compound, space group, system, lab value, theory, remark, result
CuPt-ordered Ga0.5Al0.5As, -, "(11-20) surface, 6.0 Å film", -, LDA, -, E_vac − E_CBM 4.99 eV
AuAg, "R-3m, no. 166", "(10-11) surface, 10.1 Å film", -, GGA-PBEsol, doubtful: it includes the strain energy of another functional's geometry, surface energy 1.38 J m⁻²
Ti6GaAl5, "C2/m, no. 12", "(001) surface, 5.9 Å film", -, PW91, -, DOS within ~0.2 eV of E_F 1.248 states/eV per atom
CdTeMoO6, P-421m, -, "a = 5.286, c = 9.066 Å (293 K, diffraction)", PBE+D3(BJ), -, a 5.298 angstrom; lattice constant c 9.077 angstrom